Cr2O9S2 [Fdd2]; PBE+U; unit cell dimension a: 7.114 Å; lattice parameter b: 28.26 Å; lattice parameter c: 7.075 Å
ordered MoS1.75Se0.25 [P3m1], (0001) biaxial strain, ε = -1.5%; PBE+D3(BJ); unit cell dimension a: 3.116 Å; lattice parameter c: 24.43 Å; density ρ: 5.554 g cm⁻³; average nearest-neighbour interatomic distance: 2.400 Å; shortest bond length from S to its first coordination sphere: 2.384 Å; largest S–ligand distance in the first coordination shell: 2.392 Å
CdO2SV [P4/mmm]; DFT-PBE; unit cell dimension a: 3.729 Å; lattice parameter c: 5.152 Å; density ρ: 5.270 g cm⁻³; average nearest-neighbour interatomic distance: 2.161 Å
AgLuP2Zn [P3m1], uniaxially strained by -1% along [0001]; DFT-PBEsol; unit cell dimension a: 4.012 Å; lattice parameter c: 6.463 Å; density ρ: 7.561 g cm⁻³; average nearest-neighbour interatomic distance: 2.526 Å; shortest bond length from Ag to its first coordination sphere: 2.484 Å; largest Ag–ligand distance in the first coordination shell: 2.852 Å
Fe2GeSi [P21]; DFT-PBE; unit cell dimension a: 4.566 Å; lattice parameter b: 4.565 Å; lattice parameter c: 4.575 Å; density ρ: 7.399 g cm⁻³; average nearest-neighbour interatomic distance: 2.325 Å; angle between the a and c axes of the conventional cell: 90.71 °
chalcopyrite AlCuTe2, uniaxially strained by -2.4% along [110]; DFT-PBE; unit cell dimension a: 6.020 Å; lattice parameter c: 12.26 Å; density ρ: 5.168 g cm⁻³; average nearest-neighbour interatomic distance: 2.602 Å; shortest bond length from Al to its first coordination sphere: 2.650 Å; largest Al–ligand distance in the first coordination shell: 2.662 Å [experiment: unstrained AlCuTe2 (I-42d): a = 5.96, c = 11.78 Å (experimental value quoted from Hahn et al.); unstrained AlCuTe2 (chalcopyrite, I-42d): density = 5.5 g/cm³]
MgB2C2 [Pnnm]; DFT-r2SCAN; unit cell dimension a: 4.617 Å; lattice parameter b: 7.183 Å; lattice parameter c: 2.766 Å; density ρ: 2.533 g cm⁻³; average nearest-neighbour interatomic distance: 1.720 Å
Y2InGaO6 [P-6m2], -2% uniaxial strain along [1-100]; DFT-PBEsol; unit cell dimension a: 3.543 Å; lattice parameter c: 11.89 Å; density ρ: 5.810 g cm⁻³; average nearest-neighbour interatomic distance: 2.053 Å; shortest bond length from Y to its first coordination sphere: 2.259 Å; largest Y–ligand distance in the first coordination shell: 2.298 Å
C2SiZr [P6_3mc], (0001) biaxial strain, ε = -1.2%; DFT-PBEsol; unit cell dimension a: 3.246 Å; lattice parameter c: 11.29 Å; density ρ: 4.620 g cm⁻³; average nearest-neighbour interatomic distance: 1.965 Å; shortest bond length from Si to its first coordination sphere: 1.903 Å; largest Si–ligand distance in the first coordination shell: 1.956 Å
Au4BeO6 [R-3m]; DFT-PBE; unit cell dimension a: 6.824 Å; lattice parameter c: 12.50 Å; density ρ: 8.825 g cm⁻³; average nearest-neighbour interatomic distance: 1.989 Å
Ir7Si2V4 [Pbam]; DFT-PBE; unit cell dimension a: 6.165 Å; lattice parameter b: 15.51 Å; lattice parameter c: 3.845 Å
ordered Sn0.125Si0.875C [Pm], (001) biaxial strain, ε = -1.5%; DFT-PBE; unit cell dimension a: 5.389 Å; lattice parameter b: 3.105 Å; lattice parameter c: 10.39 Å; density ρ: 3.929 g cm⁻³; average nearest-neighbour interatomic distance: 1.889 Å; shortest bond length from Sn to its first coordination sphere: 2.057 Å
calcite CaCO3 [R-3c], at 2 GPa; DFT-PBEsol; unit cell dimension a: 4.987 Å; lattice parameter c: 16.58 Å; density ρ: 2.793 g cm⁻³; average nearest-neighbour interatomic distance: 1.500 Å; shortest bond length from Ca to its first coordination sphere: 2.329 Å; largest Ca–ligand distance in the first coordination shell: 2.329 Å [experiment: CaCO3 (R-3c) at ambient pressure: density = 2.7 g/cm³ (298 K); CaCO3 (calcite, R-3c) at ambient pressure: a = 4.99, c = 17.06 Å]
ordered Cs0.75Rb0.25Cl [Cmmm], (001) biaxial strain, ε = -1%; DFT-PBE; unit cell dimension a: 8.236 Å; lattice parameter b: 16.46 Å; lattice parameter c: 4.171 Å; density ρ: 3.676 g cm⁻³; average nearest-neighbour interatomic distance: 3.546 Å; shortest bond length from Rb to its first coordination sphere: 3.526 Å
O5SbTa [Amm2], uniaxially strained by -1.6% along [010]; DFT-PBEsol; unit cell dimension a: 3.843 Å; lattice parameter b: 3.801 Å; lattice parameter c: 13.13 Å; density ρ: 6.628 g cm⁻³; average nearest-neighbour interatomic distance: 1.925 Å; shortest bond length from O to its first coordination sphere: 1.864 Å
N6NbTi5 [P-3m1], uniaxially strained by +0.75% along [1-100]; DFT-r2SCAN; unit cell dimension a: 3.025 Å; lattice parameter c: 14.85 Å; density ρ: 5.900 g cm⁻³; average nearest-neighbour interatomic distance: 2.124 Å; shortest bond length from Ti to its first coordination sphere: 2.105 Å; largest Ti–ligand distance in the first coordination shell: 2.137 Å
As2BaNi2 [C2/m]; DFT-PBE; unit cell dimension a: 12.44 Å; lattice parameter b: 4.167 Å; lattice parameter c: 4.182 Å; density ρ: 6.564 g cm⁻³; average nearest-neighbour interatomic distance: 2.572 Å; angle between the a and c axes of the conventional cell: 109.2 °
Ge3N8Si2Sn [Pm], (001) biaxial strain, ε = +1%; DFT-PBEsol; unit cell dimension a: 8.050 Å; lattice parameter b: 3.102 Å; lattice parameter c: 8.051 Å; density ρ: 4.809 g cm⁻³; average nearest-neighbour interatomic distance: 1.804 Å; shortest bond length from N to its first coordination sphere: 1.706 Å
CuZr [Pm-3m], (111) biaxial strain, ε = +1.5%; DFT (LDA); unit cell dimension a: 3.208 Å; density ρ: 7.788 g cm⁻³; average nearest-neighbour interatomic distance: 2.723 Å; shortest bond length from Cu to its first coordination sphere: 2.723 Å; largest Cu–ligand distance in the first coordination shell: 2.796 Å [experiment: unstrained CuZr (amorphous, metallic glass): density = 7.33 g/cm³; unstrained CuZr (Pm-3m): a = 3.256 Å (reference value quoted for comparison with XRD)]
AgF12LiSb2 [R-3m], at p = 7.5 GPa; DFT-PBEsol; unit cell dimension a: 5.301 Å; lattice parameter c: 29.45 Å; density ρ: 4.075 g cm⁻³; average nearest-neighbour interatomic distance: 1.901 Å; shortest bond length from F to its first coordination sphere: 1.865 Å; largest F–ligand distance in the first coordination shell: 1.892 Å
InN6Sc5 [C2/m]; DFT-PBEsol; unit cell dimension a: 10.54 Å; lattice parameter b: 3.192 Å; lattice parameter c: 9.018 Å; density ρ: 5.131 g cm⁻³; average nearest-neighbour interatomic distance: 2.218 Å; angle between the a and c axes of the conventional cell: 115.3 °
Al8RbY [C2/m], (010) biaxial strain, ε = +1%; DFT (LDA); unit cell dimension a: 12.10 Å; lattice parameter b: 4.313 Å; lattice parameter c: 8.635 Å; density ρ: 3.089 g cm⁻³; average nearest-neighbour interatomic distance: 2.726 Å; shortest bond length from Rb to its first coordination sphere: 3.385 Å
CoNiSi4 [R-3m], (0001) biaxial strain, ε = -2%; DFT-r2SCAN; unit cell dimension a: 3.692 Å; lattice parameter c: 18.73 Å; density ρ: 5.181 g cm⁻³; average nearest-neighbour interatomic distance: 2.276 Å; shortest bond length from Ni to its first coordination sphere: 2.291 Å; largest Ni–ligand distance in the first coordination shell: 2.349 Å
SSe3TaW [P3m1], (0001) biaxial strain, ε = +0.75%; PBE+D3(BJ); unit cell dimension a: 3.349 Å; lattice parameter c: 12.49 Å; density ρ: 8.675 g cm⁻³; average nearest-neighbour interatomic distance: 2.527 Å; shortest bond length from Se to its first coordination sphere: 2.548 Å; largest Se–ligand distance in the first coordination shell: 2.594 Å
O8ScTa2Y [C2], (001) biaxial strain, ε = +1%; DFT-PBE; unit cell dimension a: 6.962 Å; lattice parameter b: 11.00 Å; lattice parameter c: 5.020 Å; density ρ: 7.171 g cm⁻³; average nearest-neighbour interatomic distance: 1.968 Å; shortest bond length from O to its first coordination sphere: 1.888 Å
C2NbY [R-3m]; DFT-PBEsol; unit cell dimension a: 3.276 Å; lattice parameter c: 16.63 Å; density ρ: 6.634 g cm⁻³; average nearest-neighbour interatomic distance: 2.298 Å
Co3IrRu2Ta2 [C2/m]; DFT-PBEsol; unit cell dimension a: 9.096 Å; lattice parameter b: 5.326 Å; lattice parameter c: 5.300 Å; density ρ: 14.70 g cm⁻³; average nearest-neighbour interatomic distance: 2.635 Å; angle between the a and c axes of the conventional cell: 124.8 °
ordered Sn0.25Ge0.375Si0.375 [Cm], uniaxially strained by +1.6% along [001]; DFT-r2SCAN; unit cell dimension a: 13.63 Å; lattice parameter b: 4.060 Å; lattice parameter c: 7.250 Å; density ρ: 4.533 g cm⁻³; average nearest-neighbour interatomic distance: 2.479 Å; shortest bond length from Sn to its first coordination sphere: 2.572 Å
chalcopyrite CuGaTe2 [I-42d]; DFT-PBEsol; unit cell dimension a: 5.984 Å; lattice parameter c: 11.96 Å; density ρ: 6.027 g cm⁻³; average nearest-neighbour interatomic distance: 2.566 Å; d_min(Cu–any atom): 2.541 Å [experiment: a = 5.99, c = 11.91 Å (experimental value quoted from Hahn et al.), density = 5.95 g/cm³ (chalcopyrite, 298 K)]
ordered Ge0.25Si0.75O2 [Cmmm]; DFT-PBEsol; unit cell dimension a: 5.991 Å; lattice parameter b: 6.037 Å; lattice parameter c: 5.468 Å; density ρ: 4.784 g cm⁻³; average nearest-neighbour interatomic distance: 1.781 Å; shortest bond length from Ge to its first coordination sphere: 1.859 Å
CoNiSnZn [P4mm], (001) biaxial strain, ε = +1.2%; DFT-PBE; unit cell dimension a: 3.144 Å; lattice parameter c: 5.686 Å; density ρ: 8.915 g cm⁻³; average nearest-neighbour interatomic distance: 2.617 Å; shortest bond length from Zn to its first coordination sphere: 2.600 Å; largest Zn–ligand distance in the first coordination shell: 3.144 Å
ReS6W2, ultrathin sheet; DFT-PBEsol; unit cell dimension a: 3.138 Å; lattice parameter b: 16.13 Å; average nearest-neighbour interatomic distance: 2.396 Å; thickness excluding van der Waals radii: 3.211 Å